Calculated properties

r2SCAN meta-GGA predicts that Zn at the Sn position (Zn_Sn) in Sn2Rh3Y [#183] (1/12 substitution) has a D(E) averaged from about 0.4 eV below to about 0.4 eV above EF of 0.363 states/eV per atom.
GGA-PBEsol gives a (110) film of SnPtSc2 (slab thickness of about 9 Å, indexed in the ordered cell, Sc atoms nearest the surface replaced with Zr) a work function Φ of 3.94 eV.
HSE06 hybrid DFT predicts that Ag substituting for Zn in RuCu3Zn4 [P4/mmm] (1 in 16) has a D(E) averaged from about 0.4 eV below to about 0.4 eV above EF of 0.252 states/eV per atom.
GGA-PBEsol gives the (10-10) surface plane of Sn3NiRh2La3 [#189] (19.4 Å thick film) a work function Φ of 2.73 eV.
r2SCAN+rVV10 gives a neutral H interstitial in BaPbF6 [R-3m] (24-atom cell) a M_tot per cell of 1 Bohr magnetons and a largest atomic spin magnetic moment of 0.200 Bohr magnetons.
HSE12 gives Tl2PdBr6 [#225] a calculated bandgap energy of 1.77 eV.
GGA-PBEsol predicts that Cl at the S position (Cl_S) (next to 3 Cr and 1 In) in A-site-ordered spinel Cr4InCuS8 (1/16 substitution) (remark: doubtful: the moment doesn't fit the electron count, so bands are partly filled on this k-mesh) has a D(E) averaged from about 0.4 eV below to about 0.4 eV above EF of 0.245 states/eV per atom, a degree of spin polarisation around EF of -22.50 %, a M_tot per cell of 23.14 Bohr magnetons and a largest atomic spin magnetic moment of 2.717 Bohr magnetons.
HSE06 hybrid DFT predicts that Li at the Mg position (Li_Mg) in Ru2MgGe2 [#139] (1/5 substitution) (remark: doubtful: it includes the strain energy of another functional's geometry) has a ΔE_sub of 0.57 eV.
GGA-PBEsol gives Lu at the Pb position (Lu_Pb) (3-fold site) in red lead [#135] (1/12 substitution) a calculated width of the largest electronic gap close to EF of 1.234 eV and a calculated gap between the highest occupied and lowest unoccupied levels of 0.000 eV. In experiments on undoped Pb3O4 (red lead, P42/mbc), the band gap is 2.25 eV.
MS0 gives the (100) surface plane of Al6Ag5 [#12] (9.3 Å thick film) (remark: doubtful: it includes the strain energy of another functional's geometry) a surface formation energy of 0.95 J m-2.
DFT-LDA predicts that the (10-10) surface plane of kotulskite (palladium monotelluride) (14.4 Å thick film) has a work function Φ of 5.05 eV.
HISS gives the (11-20) surface plane of BiLi2RbCl6 [#148] (6.6 Å thick film) (remark: doubtful: the cells may differ in a second way, such as a distortion that only some of them made, so their differences needn't come from the stated change) a calculated bandgap energy of 5.10 eV.
BEEF-vdW predicts that YCuW2O8 [P-1] has a mean atomic volume of 13.5 Å^3/atom. When YCuW2O8 (P1) is measured, the volume is 12.59 Å³/atom (diffraction).
HSE06 hybrid DFT gives B at the C position (B_C) (next to 3 Ta and 3 V) in VTa2TiC3 [#160] (1/12 substitution) a ΔE_sub of 0.28 eV.
HSE06 hybrid DFT predicts that CuRh5 [#12] has a calculated bandgap energy of 0.00 eV.
r2SCAN meta-GGA predicts that In at the Ga position (In_Ga) in GaPdCoTi [#216] (1/8 substitution) (remark: doubtful: it includes the strain energy of another functional's geometry) has a ΔE_sub of 0.62 eV.
optPBE-vdW gives Te substituting for V in α-V2O5 [Pmmn] (1 in 8) (remark: doubtful) a M_tot per cell of 0.499 Bohr magnetons and a largest atomic spin magnetic moment of 0.090 Bohr magnetons.
GGA-PBEsol predicts that CsCO [#139] has a mean atomic volume of 20.8 Å^3/atom.
r2SCAN meta-GGA predicts that CuIr9V2 [#123] has an a-axis lattice constant of 3.807 Å and a length of lattice vector c of 11.42 Å.
AM05 predicts that Ni3CoYb2Si4 [#21] (remark: doubtful: it includes the strain energy of another functional's geometry) has a formation energy per atom of -0.76 eV atom⁻¹.
r2SCAN meta-GGA predicts that the (110) surface plane of silver metaborate [#122] (14.8 Å thick film) has a calculated min. direct gap of 1.886 eV.
MACE-MPA-0 (machine-learned potential) gives Ba2Sb2AsP3 [#1] an arithmetic mean of the Voigt and Reuss shear moduli of 14.99 GPa, a Young's modulus (Voigt–Reuss–Hill average) of 38.78 GPa, a highest Γ-point phonon frequency of the simulation cell of 302.6 cm-1, a ΔE_mix vs. C2/m BaSbAs2 and C2/m BaSbP2 of 7.680 meV/atom, a ν (Hill average) of 0.294 and a longitudinal acoustic velocity (polycrystalline average) of 3.232 km/s.
GGA-PBEsol gives In4Rb4Po3Te [#8] a mean atomic volume of 40.2 Å^3/atom.
r2SCAN+SOC predicts that the (110) surface plane of GaInYLa [#99] (10.4 Å thick film) has a work function Φ of 3.20 eV.